NiPt (R-3m) by DFT (LDA) → density of states within about 0.2 eV of the Fermi level 1.593 states/eV per atom, mean Fermi velocity 3.240 10⁵ m/s, spin polarisation near the Fermi level -58.40 %, largest spin moment on one atom 0.739 μB [experimental value: Ni0.5Pt0.5 (alloy, Fm-3m): ordered moment 0.28 μB (for Ni, magnetic diffuse neutron scattering)]
BiAgLi2 (F-43m, no. 216) by AM05 (remark: doubtful) → density of states within about 0.2 eV of the Fermi level 0.068 states/eV per atom